Rb2NbCl6 in Fm-3m, neutral Nb vacancy, 36-atom cell; HSE (remark: doubtful: the run may have ended in a false, metastable or unconverged electronic or spin state); electronic DOS in a window of about ±0.4 eV centered on the Fermi energy: 0.387 states/eV per atom
trigonal Ga9NAs8 in P31m, neutral gallium vacancy (site 1 of 4), 36-atom supercell, elemental reference states; r2SCAN+D3(BJ)-ATM (remark: doubtful); defect formation enthalpy ΔHf: 3.26 eV
monoclinic LaYGe3 in C2/c, calcium at the yttrium position, substituted fraction x = 1/6; r²SCAN; cell length a: 4.387 Å; lattice parameter b: 26.94 Å; unit-cell parameter c: 4.017 Å; mean distance between the dopant and its 7 nearest neighbours: 3.033 Å; volume change per atom: 0.564 %
orthorhombic Nb2IrPdSi2 in Pmc21, germanium at the silicon position (site 1 of 2), substituted fraction x = 1/8; r²SCAN; cell length a: 3.794 Å; lattice parameter b: 7.372 Å; unit-cell parameter c: 6.437 Å; mean distance between the dopant and its 9 nearest neighbours: 2.624 Å; volume change per atom: 0.660 %
orthorhombic Sc3Cu4Ge4 in Immm, lithium at the copper position, x_Li = 25%; r²SCAN; cell length a: 4.015 Å; lattice parameter b: 6.526 Å; unit-cell parameter c: 13.35 Å; mean distance between the dopant and its 5 nearest neighbours: 2.474 Å; volume change per atom: 1.049 %
monoclinic Rb2PtTe2 in C2/m, iron at the platinum position, substituted fraction x = 1/7; HSE (remark: doubtful: the run may have ended in a false, metastable or unconverged electronic or spin state); calculated largest spacing between adjacent energy levels near the Fermi level: 1.612 eV; calculated highest occupied to lowest unoccupied eigenvalue gap: 1.612 eV; total magnetic moment per cell: 2 μ_B; maximum atom-resolved spin moment: 2.281 μ_B
trigonal WTi2O6 in P-31m, (10-10) facet, 12.9-Å-thick slab; GGA-PBEsol (remark: doubtful: the cell isn't fully relaxed); specific surface energy: 1.44 J m⁻²
V3S4 in P63/m, P substituting for S (4-fold site), 1 in 16; optB88-vdW; electronic DOS in a window of about ±0.4 eV centered on the Fermi energy: 0.610 states/eV per atom
monoclinic Sr3SiCl2 in C2/m, selenium at the chlorine position, substituted fraction x = 1/10; SCAN+rVV10; calculated highest occupied to lowest unoccupied eigenvalue gap: 0.000 eV
tetragonal Hf2Pt3Pd in P4mm; HSE12s; calculated bandgap energy: 0.00 eV
LaNi2SnP, slab model of the (100) surface, around 11 Å in thickness, indices relative to the ordered structure's axes; WC; electronic DOS in a window of about ±0.2 eV centered on the Fermi energy: 0.662 states/eV per atom
CdZn3Te4 in R3m, (11-20) surface, 4.4 Å film; GGA-PBEsol; conduction band minimum below the vacuum level: 3.12 eV
monoclinic Ba2GaTe4 in P21/m, bismuth at the tellurium position (site 2 of 3), substituted fraction x = 1/16; r2SCAN+SOC (remark: doubtful: it includes the strain energy of another functional's geometry); substitutional energy: 2.00 eV
monoclinic ZnAs2, cadmium at the zinc position (site 1 of 2), substituted fraction x = 1/16; r²SCAN; substitutional energy: 0.53 eV
hexagonal TiCu2 in P63/mmc, (10-10) facet, 8.3-Å-thick slab; r²SCAN; work function Φ: 3.91 eV
KFe2Se3 in Cmcm; HSE; electronic DOS in a window of about ±0.4 eV centered on the Fermi energy: 0.299 states/eV per atom; spin polarization P close to the Fermi level: 73.32 %; maximum atom-resolved spin moment: 2.579 μ_B; vs experiment: ordered moment = 2.1 μB (for Fe, 5 K, neutron powder diffraction)
monoclinic Ga4Al3N7 in Cm, indium at the gallium position (site 4 of 4), substituted fraction x = 1/8; GW (G0W0 from r2SCAN); calculated largest spacing between adjacent energy levels near the Fermi level: 3.843 eV; calculated highest occupied to lowest unoccupied eigenvalue gap: 3.843 eV
orthorhombic Zr3ZnN in Cmcm, neutral zirconium vacancy (14-fold site), periodic cell with 30 atoms; LDA; electronic DOS in a window of about ±0.4 eV centered on the Fermi energy: 0.724 states/eV per atom
W2C in Pbcn, V substituting for W, 1 in 16; HSE; electronic DOS in a window of about ±0.4 eV centered on the Fermi energy: 0.376 states/eV per atom
La6In2CO in Fm-3m, N substituting for C, 1 in 4; HSE; electronic DOS in a window of about ±0.4 eV centered on the Fermi energy: 0.402 states/eV per atom
monoclinic In5GaP3As3 in Pm, neutral indium vacancy (site 4 of 5), 24-atom supercell, elemental reference states; LDA (remark: doubtful: it includes the strain energy of another functional's geometry); defect formation enthalpy ΔHf: 4.01 eV
monoclinic AgIBr2 in C2/m, (100) facet, 11.0-Å-thick slab; r2SCAN+D4; E_vac − E_VBM: 5.85 eV
tetragonal LuZnSn2 in P4/nmm, (100) facet, 8.5-Å-thick slab; vdW-DF2; work function Φ: 4.24 eV
Sc4Ru3Ga in R-3m, neutral Ru vacancy (8-fold site), 32-atom cell, from the pure elements; LAK (remark: doubtful: it includes the strain energy of another functional's geometry); defect formation enthalpy ΔHf: 1.80 eV